First-principles data

As measured, Na2WO4 (Fd-3m) has a refractive index of 1.679 (powder, at 589 nm, grain immersion). We ran revPBE on Na2WO4 in Fd-3m (remark: of the electrons alone, at long wavelengths) and found that its refractive index is 1.64 and its birefringence is 0.000.
When pyrochlore Yb2Ti2O7 is calculated with HSE06, the theoretical least direct gap is 4.14 eV.